diamond-cubic Ge (Fd-3m); DFT (PBE); V/N 23.9 Å³ per atom [expt.: volume = 22.63 Å³/atom (298 K, diffraction)]
zircon-type VTbO₄; LAK; V/N 13.7 Å³ per atom [expt.: volume = 13.44 Å³/atom (diffraction)]
Rb₃Ti₃O₂₀P₅ (Pca2₁, no. 29); DFT (PBE); V/N 14.4 Å³ per atom
α-Zr; r2SCAN meta-GGA; V/N 23.5 Å³ per atom [expt.: volume = 23.28 Å³/atom (diffraction)]
GaMo4S8 (F-43m); r2SCAN meta-GGA; V/N 18.1 Å³ per atom [expt.: volume = 17.77 Å³/atom (diffraction)]
Rh₂O₃ (R3̄c, no. 167); DFT (PBE); V/N 10.8 Å³ per atom
InKS₂ (C2/c, no. 15); B3LYP; V/N 30.0 Å³ per atom [expt.: volume = 27.91 Å³/atom (diffraction)]
FeNbSb half-Heusler; MS2; V/N 17.1 Å³ per atom